Simulation summary

tellurium dioxide [Fdd2], +4.5% [100]/[010] shear strain by DFT-PBEsol (remark: doubtful: it relaxed to a cell whose proportions differ from the given one's by over 8%; without LO-TO splitting) → highest optical phonon frequency at Γ 706 cm-1 [measured: unstrained TeO2 (alpha-TeO2 tetragonal, P41212): highest zone-centre phonon 784 cm⁻¹ (single crystal, polarized Raman)]
ZnSiAs2 [R3m], at 6 GPa by HSE12 (remark: without LO-TO splitting) → highest optical phonon frequency at Γ 498 cm-1
Al3 Pd1 Sc2 [R$\bar{3}$m] by HSE12s (remark: without LO-TO splitting) → highest optical phonon frequency at Γ 436 cm-1
K3 Sb1 Te4 [I$\bar{4}$3m] by DFT-r2SCAN (remark: without LO-TO splitting) → highest optical phonon frequency at Γ 188 cm-1